Benchmark for Ba3InCl3F6 (P63/m)

### Volume
| source | value | notes |
|---|---|---|
| r²SCAN | 20.35 Å³/atom | calculated |
| lab | 20.28 Å³/atom | 293 K, diffraction |